Computed values

Q: What does DFT (PBE) give for SnGe9 (Cm)?
A: The average DOS within approximately ±0.4 eV of the Fermi level is 0.060 states/eV per atom.

Q: What does DFT-LDA give for magnesium tin nitride(11-20) surface (R3m, no. 160) (d_slab = 5.1 Å)?
A: The mean nearest-neighbour distance is 1.977 Å, the distance between the top and bottom atomic planes of the slab is 3.460 Å and the minimum atomic pair distance r_min is 1.926 Å.

Q: What does r2SCAN meta-GGA give for a neutral O interstitial in CdZn2S3 (I-4m2) (30-atom cell, from the pure elements)?
A: The formation energy E_f is 0.1 eV.

Task: estimate the DFT (PBEsol) result for GaScB₂N₄ (C2, no. 5).
Answer: mean atomic volume 9 Å3/atom

Q: What does DFT (PBE) give for rhombohedral lithium niobate(11-20) surface (R3c, no. 161) (d_slab = 7.8 Å)?
A: The specific surface energy is 1.0 J m-2.

Q: What does r2SCAN meta-GGA give for MoWO₆ (P4cc, no. 103)?
A: The a is 5.180 Å and the unit cell dimension c is 8.082 Å.

Q: What does DFT (PBE) give for a neutral Al vacancy in Al₃CuHf₂ (R-3m, no. 166) (24-atom supercell)?
A: The average DOS within approximately ±0.4 eV of the Fermi level is 0.801 states/eV per atom.

Q: What does rigid-ion Morse (force field) give for ZnMg₃O₄(100) surface (I4/mmm, no. 139) (d_slab = 6.4 Å)?
A: The specific surface energy is 1.1 J m-2.

Task: estimate the MACE-MPA-0 (machine-learned potential) result for Zr₂HfN₃ (Immm, no. 71).
Answer: mean atomic volume 12 Å3/atom

Q: What does SevenNet-0 (machine-learned potential) give for In₂CuAu₃(110) surface (P4mm, no. 99) (d_slab = 7.5 Å)?
A: The specific surface energy is 0.4 J m-2.

As measured, AlIr (Pm-3m) has a formation enthalpy of -185.5 kJ/mol, or -0.9613 eV/atom (powder, direct synthesis calorimetry).
Task: estimate the DFT (PBE) result for B2 AlIr (Pm-3m, no. 221) (remark: doubtful: it includes the strain energy of another functional's geometry).
Answer: ΔEf -0.9 eV per atom

Measurements on undoped SiC (2H, P63mc) find a band gap of 3.3 eV (298 K, indirect, approximate).
Task: estimate the DFT (PBE) result for B substituting for C in 2H-SiC (P63mc) (1 in 18).
Answer: theoretical largest gap near EF 1.986 eV and theoretical HOMO-LUMO energy gap ΔEHL 0.000 eV

Task: estimate the DFT-LDA result for ZrHf₃Si₄Se₄ (I4mm, no. 107) (remark: doubtful: it includes the strain energy of another functional's geometry).
Answer: energy of mixing ΔE_mix (reference states: ZrSiSe and HfSiSe, both in space group P4/nmm) 0.123 meV/atom

Task: estimate the HSE06 hybrid DFT result for cadmium antimonide(001) surface (Pbca, no. 61) (d_slab = 4.3 Å).
Answer: IP 4.8 eV

Q: What does DFT-LDA give for P-site Se in Ga₃PAs₂ (P3m1, no. 156) (in-plane biaxial strain of +0.5%, (0001) orientation (pseudocubic {111}), 1-in-4 substitution)?
A: The theoretical HOMO-LUMO energy gap ΔEHL is 0.000 eV.

Q: What does PBE0@PBE give for SnMgO₂(010) surface (P2₁/m, no. 11) (d_slab = 7.0 Å)?
A: The theoretical direct gap Eg,dir is 3.467 eV.

Task: estimate the DFT (PBE) result for WCa₂SeO₈ (I-4, no. 82).
Answer: speed of sound (shear waves, polycrystal) 2.623 km s⁻¹ and Debye temperature from elastic constants 368.7 K

Task: estimate the optB88-vdW result for the (110) surface of IrPt3 (P4/mmm) (7.9 Å film).
Answer: average DOS within approximately ±0.2 eV of the Fermi level 1.603 states/eV per atom

Q: What does DFT (PBE) give for a neutral Sb vacancy in a sheet of BiSbSeTe2 (35-atom cell, from the pure elements)?
A: The formation energy E_f is 2.4 eV.

Q: What does DFT (PBEsol) give for the (100) surface of BaAl4 (I4/mmm) (13.6 Å film)?
A: The mean nearest-neighbour distance is 2.830 Å, the distance between the top and bottom atomic planes of the slab is 11.51 Å and the minimum atomic pair distance r_min is 2.635 Å.

Task: estimate the r2SCAN meta-GGA result for Zr₂SiGe (P2₁/m, no. 11).
Answer: average DOS within approximately ±0.2 eV of the Fermi level 0.238 states/eV per atom

Task: estimate the PBE+D3 result for PbGe3 (P3m1).
Answer: average DOS within approximately ±0.2 eV of the Fermi level 0.151 states/eV per atom

In the lab, bulk SnO (P4/nmm) shows a smallest direct gap of 2.27 eV.
Q: What does r2SCAN+D3(BJ) give for a 2D sheet of alpha-tin monoxide (3-layer-thick film)?
A: The theoretical direct gap Eg,dir is 2.229 eV.

Experiment gives BaZr0.5Sn0.5O3 (alloy, Pm-3m) a band gap of 4.2 eV (UV-vis diffuse reflectance at room temperature).
Q: What does DFT (PBEsol) give for SnZrBa₂O₆ (P4/mmm, no. 123)?
A: The theoretical largest gap near EF is 1.991 eV and the theoretical HOMO-LUMO energy gap ΔEHL is 1.991 eV.

Task: estimate the DFT-LDA result for a sheet of GeBiSbTe4 (R3m) (1 layer) (remark: doubtful).
Answer: EA 4.4 eV

In the lab, LiF (Fm-3m) shows a band gap of 13.7 eV (single crystal, direct).
Task: estimate the HSE06@PBE result for griceite (lithium fluoride).
Answer: theoretical VBM–CBM gap 11.4 eV

Q: What does DFT-LDA give for GaInS₃(110) surface (C2/m, no. 12) (d_slab = 11.0 Å) (remark: doubtful: it includes the strain energy of another functional's geometry)?
A: The specific surface energy is 0.8 J m-2.

Task: estimate the DFT (PBEsol) result for Sc₂CaCO₂(100) surface (I4/mmm, no. 139) (d_slab = 5.9 Å) (remark: doubtful: it includes the strain energy of another functional's geometry).
Answer: specific surface energy 1.3 J m-2

Experiment gives undoped SiO2 (P42/mnm) an optical gap of 8.75 eV (single crystal, 290 K, optical absorption threshold).
Task: estimate the HSE06+D4 result for a neutral Si vacancy in stishovite (silica) (24-atom supercell).
Answer: theoretical largest gap near EF 5.560 eV, theoretical HOMO-LUMO energy gap ΔEHL 0.000 eV, total spin magnetic moment of the cell 4 Bohr magnetons and maximum local spin moment 0.465 Bohr magnetons

Task: estimate the DFT (PBEsol) result for tetragonal BaPbO3 (I4/mcm).
Answer: theoretical HOMO-LUMO energy gap ΔEHL 0.076 eV

Task: estimate the DFT (PBEsol) result for AlBN2 (P3m1) (remark: doubtful: it includes the strain energy of another functional's geometry).
Answer: ΔEf -1.1 eV per atom

Q: What does DFT (PBEsol) give for Y-site Zr in lanthanum yttrium oxide (P3m1, no. 156) (on 1 of 6 sublattice sites)?
A: The theoretical largest gap near EF is 3.775 eV and the theoretical HOMO-LUMO energy gap ΔEHL is 0.000 eV.